Task: estimate the rev-vdW-DF2 result for orthorhombic CsNbB2O6 (Pmn21, No. 31).
Answer: theoretical least direct gap 3.42 eV

Q: What does r2SCANh give for bixbyite-type Tm2S3 (remark: 4f levels left out)?
A: The theoretical least direct gap is 3.22 eV.

Q: What does r2SCANh give for monoclinic TlAsSe2 (P21/c, No. 14)?
A: The theoretical least direct gap is 1.75 eV.

Q: What does rev-vdW-DF2 give for orthorhombic BaMnF4 (Cmc21, No. 36)?
A: The theoretical least direct gap is 2.59 eV.

Experiment gives SrPbO3 (Pnma) a band gap of 1.76 eV (optical).
Q: What does HSE06 with spin-orbit coupling give for orthorhombic SrPbO3 (Pnma) (on the r2SCAN structure)?
A: The theoretical least direct gap is 1.36 eV.

In experiments on Zn2SiO4 (R-3), the band gap is 5.4 eV (willemite).
Q: What does PBE0 give for Zn2SiO4-I?
A: The theoretical least direct gap is 5.53 eV.

Q: What does HSEsol give for rhombohedral Sr3Cr2O8 (R-3m, No. 166)?
A: The theoretical least direct gap is 2.28 eV.

Q: What does DFT-LDA give for monoclinic CaSi2O5?
A: The theoretical least direct gap is 5.39 eV.